DFT results

Experiment gives BiCu3S3 (P212121) a volume of 19.26 Å³/atom (diffraction). Within r2SCAN, orthorhombic bismuth copper sulfide BiCu3S3 in No. 19 is found to have a volume of 19.2 Å³ per atom. Within r2SCAN, orthorhombic lead zirconium oxide PbZrO3 in No. 38 is found to have a magnetic moment of 0.00 μB per atom. orthorhombic barium indium oxide Ba2InO in No. 63 was studied in Meep, on r2SCAN+rVV10, where its contrast of the mask's dense lines equals 97.2 % and its mask's difference in best focus between two pitches equals 11.0 nm. Within r2SCAN+U+rVV10, cubic BAs is found to have a formation energy of -0.12 eV per atom. triclinic BaSrLaBiO6 in No. 2 was studied in G₀W₀@r2SCAN (with r2SCAN's spin-orbit coupling added), where its theoretical least direct gap by G0W0 with spin-orbit coupling equals 4.23 eV and its theoretical excess of the least direct gap over the band gap by G0W0 with spin-orbit coupling equals 0.27 eV. trigonal barium strontium oxide BaSr2O3 in No. 164 was studied in HSE06, where its theoretical band gap equals 4.17 eV. tetragonal Cu2GaBS4 in No. 82 (gap: HSE06, wavelength: 589, thickness: 500) was studied in r2SCAN, where its theoretical Kane energy of the transition across the least direct gap equals 1.61 eV. orthorhombic Si2Se in No. 63 was studied in r2SCAN, where its electron-phonon coupling λ with 0.05 electrons per atom in r2SCAN equals 0.34, its logarithmic mean energy of the phonons that couple with 0.05 electrons per atom in r2SCAN equals 17.4 meV, its superconducting temperature by anisotropic theory with 0.05 electrons per atom in r2SCAN equals 0.2 K and its superconducting temperature with 0.05 electrons per atom in r2SCAN equals 0.2 K. Experimentally, SiSe2 (Ibam) has a volume of 28.25 Å³/atom (diffraction). Within r2SCAN+D4, monoclinic SiSe2 in No. 14 is found to have a volume of 27.4 Å³ per atom. Within r2SCAN+rVV10, orthorhombic barium sulfide BaS3 in No. 41 is found to have a bulk modulus of 32 GPa. Within linear response in r2SCAN, LiPd3In4 in Im-3m is found to have an electron-phonon coupling λ of 0.53. tetragonal AgCuCdSiTe4 in No. 82 was studied in TASK, where its theoretical excess of the least direct gap over the band gap in TASK equals 0.00 eV.